Simulation summary

Cu2ZnSnS4 (I-4), +2% uniaxial strain along [001]; HSE12s; mean atomic volume: 20.4 Å³ per atom; vs observed: unstrained Cu2ZnSnS4 (I-4): volume = 20.02 Å³/atom (293 K, diffraction)
Fe2SnSi (Immm); LDA; mean atomic volume: 12.2 Å³ per atom
Cd2SeTe (R-3m, #166); PET-MAD-S 1.6 (machine-learned potential); mean atomic volume: 25.5 Å³ per atom
W3NbC4 (Cmm2, #35); PBEsol; mean atomic volume: 10.5 Å³ per atom
Na2In2S3Te (C2); SevenNet-0+D3(BJ) (machine-learned potential) (remark: doubtful: it relaxed to a cell whose proportions differ from the given one's by over 8%); mean atomic volume: 27.0 Å³ per atom
RaTe3 (P-421m, #113); PBEsol+SOC; mean atomic volume: 34.5 Å³ per atom
In2AlGaB2N6 (P1); LDA; mean atomic volume: 10.8 Å³ per atom
SrCaHg2Sn2 (P3m1, #156); r²SCAN; mean atomic volume: 27.8 Å³ per atom
B19 MoRh; OFR2; mean atomic volume: 14.3 Å³ per atom
GeSiC (P3m1, #156), external pressure of 3 GPa; PBEsol; mean atomic volume: 13.5 Å³ per atom
Mg2Zn2SnPbO8 (C2/m); PBEsol; mean atomic volume: 11.8 Å³ per atom
La4O (Pm-3m, #221); vdW-DF3-opt2; mean atomic volume: 27.5 Å³ per atom
La2Cu2GeSn (P-6m2, #187); r²SCAN; mean atomic volume: 23.6 Å³ per atom
V3In (Cmmm); MS-B86bl; mean atomic volume: 15.5 Å³ per atom
As2Al2N3P (Pmm2, #25); PBEsol; mean atomic volume: 14.1 Å³ per atom
Cd3Hg2S4Te (Imm2); r²SCAN; mean atomic volume: 27.4 Å³ per atom